DFT results

- body-centered cubic Mo, external pressure of 15 GPa: PBEsol electrons' mean free path at 300 K 13.95 nm
- hcp Y: LDA density of states within about 0.2 eV of the Fermi level 1.909 states/eV per atom, mean Fermi velocity 2.656 10⁵ m/s
- AuAg2In [P3m1]: PET-OMat-S (machine-learned potential) (remark: doubtful: it relaxed to a cell whose proportions differ from the given one's by over 8%) volume 19.6 Å³ per atom
- RuTaTiW [F-43m, #216], cell parameters taken from TaWMoRu: AM05 density of states within about 0.2 eV of the Fermi level 0.547 states/eV per atom, mean Fermi velocity 4.699 10⁵ m/s
- KLaO2 [R-3m, #166]: PET-OMAD-S (machine-learned potential) shear modulus (Hill average) 69.75 GPa, Young's modulus (Hill average) 169.1 GPa, elastic constant C11 207.6 GPa, elastic constant C12 48.02 GPa, elastic constant C13 22.15 GPa, elastic constant C33 284.4 GPa
- AsB2Sb [P-4m2, #115], -2.25% (001) biaxial strain, out-of-plane dimension fixed: LDA calculated smallest direct gap 0.927 eV
- B2GaN2P [P3m1, #156]: PET-OMat-S (machine-learned potential) (remark: without LO-TO splitting) highest zone-center phonon 1079 cm⁻¹
- zinc-blende GaP [F-43m], -1.6% biaxial strain in the (001) plane: PBE calculated band gap 1.40 eV; vs experiment: GaP (F-43m): band gap = 2.24 eV (p-type)
- PdTe2 [P-3m1], -0.8% biaxial strain in the (0001) plane: PBEsol lowest optical phonon at the zone centre (negative if imaginary) 79.26 cm⁻¹, resistivity from phonons at 300 K (in the basal plane) 16.70 μΩ cm, resistivity from phonons at 300 K (along c) 19.76 μΩ cm, electron-phonon coupling constant λ 0.528, electrons' mean free path at 300 K 8.161 nm; vs experiment: unstrained PdTe2 (CdI2 type, P-3m1): resistivity = 60 μΩ cm (ceramic, 300 K, electrical resistivity); unstrained PdTe2 (CdI2-type, P-3m1): resistivity = 70 μΩ cm (single crystal, in the basal plane, 300 K, electrical transport); unstrained PdTe2 (P-3m1): electron–phonon coupling constant = 0.59 (polycrystal, by McMillan's formula, McMillan formula with mu* = 0.13)
- rock-salt CTi, biaxially strained by -1.2% in the (001) plane: PBEsol resistivity from phonons at 300 K (in the basal plane) 11.10 μΩ cm, resistivity from phonons at 300 K (along c) 12.13 μΩ cm, electron-phonon coupling constant λ 0.191, electrons' mean free path at 300 K 23.94 nm; vs experiment: unstrained CTi (Fm-3m): resistivity = 52 μΩ cm, resistivity = 61 μΩ cm
- zinc-blende ZnS [F-43m], +2% uniaxial strain along [110]: Stillinger-Weber (force field) energy relative to the unstrained cell 1.450 meV/atom, uniaxial stress, positive in tension 1.236 GPa
- W2GeSi [P-6m2]: PBEsol formation energy 0.00 eV per atom
- hcp Mg [P63/mmc], +1% biaxial strain in the (0001) plane: r²SCAN density of states within about 0.2 eV of the Fermi level 0.392 states/eV per atom, Drude plasma energy (mean over directions) 7.420 eV, Drude plasma energy (in the basal plane) 7.309 eV, Drude plasma energy (along c) 7.635 eV, resistivity times mean free path, ρλ (mean over directions) 10.39 10⁻¹⁶ Ω m², resistivity times mean free path, ρλ (in the basal plane) 10.63 10⁻¹⁶ Ω m²
- AgMo [Pmma, #51]: PBE volume 16.5 Å³ per atom
- AgBiBr6Cs2 double perovskite, external pressure of 6 GPa: r²SCAN lattice constant a 10.77 Å, density 5.655 g/cm³, mean distance to the nearest neighbour 2.880 Å, shortest distance from Br to its first shell of neighbours 2.634 Å, longest distance from Br to its first shell of neighbours 2.748 Å, change in volume -14.48 %; vs experiment: AgBiBr6Cs2 (Fm-3m) at ambient pressure: a = 11.271 Å
- AgBr2Na [P4/mmm, #123]: PET-OMAD-S (machine-learned potential) energy of mixing from AgBr and NaBr in the Fm-3m structure 6.041 meV/atom